Computed values

When C (R-3m) is measured, the volume is 8.74 Å³/atom (diffraction). Within rev-vdW-DF2, 3R graphite (carbon) (started as R-3m) is found to have a volume of 8.7 Å³/atom.
Within DFT-r2SCAN, ordered Ti0.5Hf0.5Ge (Cmmm) (at 5 GPa) is found to have a volume of 16.7 Å³/atom.
the lithium tantalum niobium oxide Li2TaNbO6 (C2) (+1% uniaxial strain along [001]) was studied in DFT-PBEsol, where its volume equals 12.0 Å³/atom.
In4PAs2Sb (Pm) was studied in PET-MAD-S 1.6 (machine-learned potential), where its volume equals 29.2 Å³/atom.
ZrTiSi2 (Pmn21) (-3% uniaxial strain along [010]) was studied in DFT-r2SCAN, where its volume equals 16.0 Å³/atom.
Within MACE-MPA-0 (machine-learned potential), WCu5 (R-3c) is found to have a volume of 12.6 Å³/atom.
In the lab, BaCu2SnSe4 (Ama2) shows a volume of 26.37 Å³/atom (298 K, diffraction). Within MACE-MPA-0 (machine-learned potential), BaCu2SnSe4 (Ama2) is found to have a volume of 27.3 Å³/atom.
Al3AsSb2 (Imm2) was studied in revPBE+D3(BJ), where its volume equals 26.4 Å³/atom.
MoP2 (C2/m) was studied in DFT-PBEsol, where its volume equals 14.3 Å³/atom.
NbWMo2S8 (P3m1) (-0.75% uniaxial strain along [1-100]) was studied in GFN1-xTB (tight binding), where its volume equals 17.1 Å³/atom.
the lead cadmium zinc selenide PbCd2ZnSe4 (P3m1) (at 4.5 GPa) was studied in PET-OMAD-S (machine-learned potential), where its volume equals 26.4 Å³/atom.
ZrTi6N7 (C2/m) (-0.75% biaxial strain in the (001) plane) was studied in GFN1-xTB (tight binding), where its volume equals 9.2 Å³/atom.
SrBaRhO4 (I4mm) (-2.4% biaxial strain in the (001) plane) was studied in DFT-PBEsol, where its volume equals 13.8 Å³/atom.
As measured, unstrained InGaO3 (P63/mmc) has a volume of 11.42 Å³/atom (diffraction). the indium gallium oxide InGaO3 (R3c) (-3% biaxial strain in the (11-20) plane) was studied in PET-MAD-S 1.6+D3(BJ) (machine-learned potential), where its volume equals 10.5 Å³/atom.
Gd2Sn2O7 (Fd-3m) (-3% biaxial strain in the (001) plane) was studied in DFT-PBE, where its volume equals 12.9 Å³/atom.
When ScAlO3 (Pnma) is measured, the volume is 9.30 Å³/atom (diffraction). ScAlO3 (scandium orthoaluminate) (Imma) was studied in DFT-PBEsol, where its volume equals 9.5 Å³/atom.
ordered GaSe0.5S0.5 (P-6m2) was studied in PET-OMat-S+D3(BJ) (machine-learned potential), where its volume equals 23.0 Å³/atom.
TaNbMoP3 (Amm2) (-1% uniaxial strain along [100]) was studied in PET-MAD-S 1.6 (machine-learned potential), where its volume equals 15.3 Å³/atom.
Within PBE+D3(BJ), the hafnium zirconium tin selenide HfZrSnSe6 (P3m1) is found to have a volume of 24.8 Å³/atom.
As measured, Nb (Im-3m) has a volume of 17.98 Å³/atom (diffraction). Within DFT-r2SCAN, Nb (niobium metal) (Im-3m) is found to have a volume of 18.3 Å³/atom.
Within r²SCAN+D3(BJ), Ga2PSb (R3m) (at 8 GPa) is found to have a volume of 21.9 Å³/atom.
Within PET-OMat-S (machine-learned potential), Mg2GeSiN4 (Pc) (+2.25% uniaxial strain along [100]) is found to have a volume of 11.6 Å³/atom.
Within Stillinger-Weber (force field), ordered ZnSe0.5S0.5 (P3m1) (P3m1 order with 12% unlike pairs) is found to have a volume of 21.3 Å³/atom.
In experiments on unstrained MnTe (P63/mmc), the volume is 25.70 Å³/atom (300 K, diffraction). Within DFT-PBEsol, MnTe (Cmcm) (-3% uniaxial strain along [010]) is found to have a volume of 20.7 Å³/atom.